Computed values

DFT-HSE06 run on LiCuF6 (space group R-3) finished: calculated least direct gap = 2.67 eV
DFT-HSE06 run on gurimite (Ba3V2O8) finished: calculated least direct gap = 5.55 eV; vs experiment: band gap = 3.57 eV (powder, UV-vis diffuse reflectance)
DFT-HSE06 run on K2Sr14Ge3Te9 (space group P2) finished: calculated least direct gap = 1.44 eV, calculated band gap with spin-orbit coupling = 1.40 eV
DFT-HSE06 run on ZrMo3O8 (space group P3m1) finished: calculated least direct gap = 2.00 eV